Computed values

Calculations on wolframite indium tantalate with r²SCAN yield a formation energy of -2.64 eV atom⁻¹.
With r²SCAN, we obtain for Hf2TiC2 [C2/m, no. 12] a formation energy of -0.90 eV atom⁻¹.
With r2SCAN+rVV10, we obtain for cesium tetrafluoroberyllate [Pnma, no. 62] a formation energy of -3.36 eV atom⁻¹.
With r²SCAN, we obtain for ThMg16Al12 [I-43m, no. 217] a formation energy of -0.06 eV atom⁻¹.
With HSE06, we obtain for magnesium antimonate [P42/mnm, no. 136] a formation energy of -1.78 eV atom⁻¹. As measured, MgSb2O6 (P42/mnm) has a formation enthalpy of -1733 kJ/mol, or -1.996 eV per atom (at 298 K, from the Gibbs energy and entropy).
Calculations on Sr5Mo2N7 [P-1, no. 2] with r²SCAN yield a formation energy of -1.11 eV atom⁻¹.
Calculations on Mo11CoSi24 [P1] with r²SCAN yield a formation energy of -0.37 eV atom⁻¹.
Calculations on NaLi16Tl15Zn16S32 [P1] with r2SCANh yield a formation energy of -0.98 eV atom⁻¹.